Calculated properties

r2SCAN+rVV10 run on barium palladium sulfide BaPdS2 (Cmcm) finished: mean atomic volume = 25.3 A^3/atom
r2SCAN+rVV10 run on hafnium telluride HfTe (P-3m1), spin polarization neglected finished: mean atomic volume = 27.6 A^3/atom
DFT-HSE06 run on Ca6La5AuGa18O6S36 (P1) finished: mean atomic volume = 22.1 A^3/atom
DFT-r2SCAN run on Mn2Fe8Hg3 intermetallic (P-4m2) finished: mean atomic volume = 14.9 A^3/atom
DFT-r2SCAN run on BaLa2W6Si6C3 (P4/mmm) finished: mean atomic volume = 16.8 A^3/atom
DFT-r2SCAN run on half-Heusler ZrCoBi finished: mean atomic volume = 19.7 A^3/atom
r2SCAN+rVV10 run on thallic sulfide (Tl2S3) (R-3m) finished: mean atomic volume = 23.2 A^3/atom
DFT-r2SCAN run on titanium molybdenum carbide TiMoC (P4/nmm) finished: mean atomic volume = 12.4 A^3/atom
DFT-r2SCAN run on scandium indium iodide ScInI6 (P-31m) finished: mean atomic volume = 43.1 A^3/atom
DFT-r2SCAN run on GaSi3C3N (Pm) finished: mean atomic volume = 10.5 A^3/atom
DFT-r2SCAN run on MgBe2(PO4)2 (P21/c) finished: mean atomic volume = 10.2 A^3/atom
r2SCAN+rVV10 run on ordered Mg0.5Cd0.5S (Pna21) finished: mean atomic volume = 23.7 A^3/atom
DFT-r2SCAN run on Sc5Ti4Pt18 intermetallic (F-43m) finished: mean atomic volume = 16.0 A^3/atom
DFT-PBEsol run on BiVO4 (I41/acd) finished: mean atomic volume = 14.0 A^3/atom; vs lab value: BiVO4 (Pbcn): volume = 13.51 Å³/atom (diffraction)
DFT-r2SCAN run on vanadium nickel oxide V3NiO (Cmcm) finished: mean atomic volume = 11.3 A^3/atom
HSE06+D3 run on ordered Cd0.5Zn0.5GeN2 (Pc) finished: mean atomic volume = 11.9 A^3/atom
DFT-r2SCAN run on manganese molybdenum nitride Mn3MoN4 (I-42m) finished: mean atomic volume = 12.3 A^3/atom
r2SCAN+rVV10 run on CuMnP2S6 (C2) finished: mean atomic volume = 19.7 A^3/atom
DFT-r2SCAN run on D023 MnPd3 (I4/mmm) finished: mean atomic volume = 14.9 A^3/atom; vs lab value: volume = 14.83 Å³/atom (diffraction)
r2SCAN+rVV10 run on KNa2Y3Hg4 (P4/nmm) finished: mean atomic volume = 31.6 A^3/atom
DFT-r2SCAN run on L12 vanadium trialuminide (Pm-3m) finished: mean atomic volume = 15.0 A^3/atom
DFT-r2SCAN run on zirconium niobium gallium carbide Zr3Nb2Ga3C (P63/mcm) finished: mean atomic volume = 17.0 A^3/atom
DFT-r2SCAN run on Ru3Cd intermetallic (P-3m1) finished: mean atomic volume = 14.9 A^3/atom
DFT-r2SCAN run on Y2Ni6Rh6As8H (P1), no spin finished: mean atomic volume = 14.2 A^3/atom
DFT-r2SCAN run on copper gold oxide Cu3AuO4 (P2/m) finished: mean atomic volume = 11.8 A^3/atom
DFT-r2SCAN run on bismuth indium tin telluride BiInSn6Te8 (Fm-3m) finished: mean atomic volume = 32.7 A^3/atom
DFT-PBEsol run on ordered Hf0.5Ti0.5Fe (P4/mmm) finished: mean atomic volume = 13.7 A^3/atom
DFT-r2SCAN run on lutetium monohydride (LuH) (Fm-3m) finished: mean atomic volume = 13.5 A^3/atom
DFT-r2SCAN run on Lu3O (P-3m1) finished: mean atomic volume = 23.8 A^3/atom
DFT-r2SCAN run on hafnium thallium carbide Hf4Tl2C3 (C2/m) finished: mean atomic volume = 16.4 A^3/atom
DFT-r2SCAN run on Ba3Zr3O8 (P4/mmm) finished: mean atomic volume = 15.8 A^3/atom
DFT-r2SCAN run on MnPd5Cd2 intermetallic (C2/m) finished: mean atomic volume = 15.9 A^3/atom